Calculations on NiPb (P4/nmm) with DFT (r2SCAN) yield an incompressibility of 56 GPa.
With r2SCAN+U, we obtain for Ni8CrGe8Te7O48 (P312) an incompressibility of 160 GPa.
Calculations on rhenium osmium aluminum silicide (Re3OsAl4Si4) (P4mm) with DFT (r2SCAN) yield an incompressibility of 221 GPa.
With r2SCAN+rVV10, we obtain for sodium strontium beryllium silicide (Na2Sr4Be5Si5) (R3m) an incompressibility of 40 GPa.
With DFT (r2SCAN), we obtain for Hg2CdZnSeS3 (Cm) an incompressibility of 61 GPa.
Calculations on the Zr-Ni-Pd compound Zr3Ni5Pd4 (Amm2) with DFT (r2SCAN) yield an incompressibility of 186 GPa.
Calculations on witherite (barium carbonate) with DFT (r2SCAN) yield an incompressibility of 54 GPa. Experimentally, it has a bulk modulus of 50.4 GPa (witherite, single crystal, 298 K, high-pressure X-ray diffraction).
With DFT (r2SCAN), we obtain for Zr6MnBi2 (P-62m) an incompressibility of 99 GPa.
With r2SCAN+rVV10, we obtain for strontium magnesium telluride (SrMgTe2) (P-3m1) an incompressibility of 43 GPa.
With DFT (r2SCAN), we obtain for NaYZn(SO4)3 (R3c) an incompressibility of 62 GPa.
Calculations on TiVO4 (C2/m) with r2SCAN+U yield an incompressibility of 177 GPa.
Calculations on R-niobium pentoxide with r2SCAN+rVV10 yield an incompressibility of 167 GPa.
With DFT (r2SCAN), we obtain for magnesium niobium oxide (Mg5Nb4O15) (P1) an incompressibility of 165 GPa.
Calculations on AgGeSiP3 (Cm) with DFT (r2SCAN) yield an incompressibility of 86 GPa.
With DFT (r2SCAN), we obtain for the Zr-Pd-Cu-Au compound Zr5Pd5Cu2Au8 (P2/c) an incompressibility of 166 GPa.
Calculations on the Nb-Tc-Os-Al compound NbTcOsAl (F-43m) with DFT (r2SCAN) yield an incompressibility of 252 GPa.
Calculations on Ba6VMo5O24 (P-1) with r2SCAN+U yield an incompressibility of 63 GPa.
Calculations on BiMg2ScMo6O24 (P21) with DFT (r2SCAN) yield an incompressibility of 21 GPa.
Calculations on lanthanum aluminum sulfide (LaAlS3) (Pna21) with r2SCAN+rVV10 yield an incompressibility of 61 GPa.
With r2SCAN+rVV10, we obtain for cesium palladium telluride (Cs2PdTe2) (C2/m) an incompressibility of 25 GPa.
Calculations on spinel cadmium indium sulfide with DFT (r2SCAN) yield an incompressibility of 73 GPa. Experimentally, it has a bulk modulus of 78 GPa (powder, high-pressure X-ray diffraction).
Calculations on Ra9Sn4O17 (I-4) with DFT (r2SCAN) yield an incompressibility of 93 GPa.
With DFT (r2SCAN), we obtain for the Pd-Pt-Cd-Bi compound PdPtCdBi (Cmcm) an incompressibility of 122 GPa.
With r2SCAN+D4, we obtain for BiSbSe3 (P21/c) an incompressibility of 21 GPa.